Simulation summary

trigonal S1 Zn1 (space group P3m1, #156), +2% equibiaxial strain in (11-20) by r2SCAN (remark: without LO-TO splitting) -> highest zone-center phonon frequency 331 cm-1; vs measured: unstrained S1 Zn1 (F-43m): highest zone-centre phonon 277 cm⁻¹ (Raman scattering at room temperature)
trigonal Hf2 S6 Ti1 (space group P-3m1, #164) by LDA -> volume 20 Å³/atom
hexagonal Al3 Au1 Mg3 Si2 (space group P-62m, #189) by LDA -> formation energy -0.3 eV/atom
Mg4ZnS3Se2 (space group R3m), -0.5% biaxial strain in the (0001) plane by r2SCAN -> lowest optical phonon at the zone centre (negative if imaginary) 37.04 cm⁻¹, mean electronic relative permittivity 4.319, long-wavelength refractive index (mean over directions) 2.078, birefringence (extraordinary less ordinary index) -0.038